When Ge2IrNi3Si2 (space group #6) (under biaxial strain of +3% in the (001) plane) is calculated with r2SCAN meta-GGA, the N(E) within ~0.2 eV of E_F is 0.298 states/eV per atom.
We ran revPBE on FeCoB2 (space group Pmn21) (-0.5% biaxial strain in the (010) plane) and found that its volume per atom is 8 Å^3/atom.
We ran DFT (PBE) on Sn3SeTe2 (space group P-3m1) and found that its volume per atom is 31 Å^3/atom.
When CuInSi (space group #107) is calculated with DFT-LDA, the ΔH_f is 0.3 eV per atom.
We ran optB88-vdW on AgCd2CCl (space group Pmm2) (Pmm2 order) (remark: doubtful: it includes the strain energy of another functional's geometry) and found that its energy per atom referenced to the P4mm atomic arrangement is 2.408 meV per atom.
When TaNbCN (space group P4/mmm) is calculated with PET-MAD-S 1.6 (machine-learned potential), the elastic constant C44 is 74.72 GPa, the isotropic Poisson ratio (VRH) is 0.295, the isotropic aggregate V_P is 5.975 km/s, the aggregate shear-wave velocity V_S is 3.221 km/s and the Debye temperature from elastic constants is 481.3 K.
We ran PET-OMat-S (machine-learned potential) on Ba2Ca2Fe3HgO8 (space group #123) and found that its lowest zone-center optical phonon frequency (negative if imaginary) is -34.58 cm-1.
When LuO3Y (space group #155) is calculated with DFT (PBE), the volume per atom is 14 Å^3/atom.
We ran PET-OMAD-S (machine-learned potential) on CGe5HfSi5 (space group #8) and found that its ΔH_f is 0.1 eV per atom.
When GeLi2O6Te (space group #146) (under biaxial strain of +1% in the (0001) plane) is calculated with LAK, the electron effective mass m* is 0.53 m₀.
We ran DFT (PBEsol) on FK3Te (space group #221) (under biaxial strain of -2.4% in the (001) plane) and found that its calculated minimum vertical band gap is 2.520 eV.
We ran DFT (PBE) on CaGe2Pd2 (space group #139) ((001) biaxial strain, ε_∥ = +3%, ε_⊥ = 0) and found that its N(E) within ~0.2 eV of E_F is 0.543 states/eV per atom, its E_strained − E_unstrained is 15.82 meV per atom and its mean in-plane stress σ_∥ (positive = tensile) is 4.387 GPa.
We ran r2SCAN meta-GGA on Pb4SSe2Te (space group #6) (remark: doubtful: it includes the strain energy of another functional's geometry) and found that its ΔH_f is -0.6 eV per atom.
We ran PET-MAD-S 1.6 (machine-learned potential) on CoRuSi2 (space group #99) (at 9 gigapascals) and found that its volume per atom is 12 Å^3/atom.
We ran PET-OMAD-S (machine-learned potential) on ordered Ge0.75Si0.25 (space group #156) (+1.2% [1-100] uniaxial strain) and found that its E_strained − E_unstrained is 1.150 meV per atom and its uniaxial tensile stress (negative in compression) is 1.388 GPa.
We ran r2SCAN meta-GGA on IO4PSb4 (space group #12) and found that its d_avg (Sb site to first-shell neighbours) is 2.249 angstrom.
When Mo3NbW2 (space group #12) is calculated with PET-MAD-S 1.6 (machine-learned potential) (remark: without LO-TO splitting), the highest phonon wavenumber at q = 0 (without LO–TO splitting) is 232 cm-1.
We ran DFT (PBE) on AsK2O6Ta (space group #225) (remark: without LO-TO splitting) and found that its highest phonon wavenumber at q = 0 (without LO–TO splitting) is 812 cm-1.
We ran DFT (PBEsol) on HfNbSi4Ti2 (space group #47) (at 5 gigapascals) and found that its volume per atom is 15 Å^3/atom.
We ran PET-MAD-S 1.6 (machine-learned potential) on a 2D slab of germanium diiodide (GeI2) (keeping the SnI2 lattice) and found that its lowest zone-center optical phonon frequency (negative if imaginary) is -40.65 cm-1.
When a 2D slab of Bi2Se2Te (isotropic in-plane strain of -0.75%) is calculated with DFT (PBE), the E_strained − E_unstrained is 1.043 meV per atom and the mean in-plane 2D stress (positive = tensile) is -0.573 N/m.
When ZnS (phase not stated) is measured, the formation enthalpy is -205.98 kJ/mol, or -1.0674 eV/atom (298.15 K). We ran MACE-MPA-0+D3(BJ) (machine-learned potential) on 15R-zinc sulfide and found that its ΔH_f is -0.9 eV per atom.
We ran PBE+D3(BJ) on AsClTa (space group #160) (at 1 gigapascals) and found that its lattice parameter a is 3.071 angstrom, its length of lattice vector c is 41.68 angstrom, its crystallographic density D_x is 8.528 g/cm3, its nearest-neighbor distance averaged over all atoms is 2.613 angstrom, its minimum first-shell coordination distance d_min of Cl is 2.524 angstrom and its distance from chlorine to the furthest atom in its first coordination sphere is 2.525 angstrom.
Experimentally, Nb3Si (Pm-3m) at ambient pressure has a volume of 18.79 Å³/atom (diffraction). When A15 Nb3Si (space group Pm-3n) (at 2 GPa) is calculated with PET-OMAD-S (machine-learned potential), the volume per atom is 16 Å^3/atom.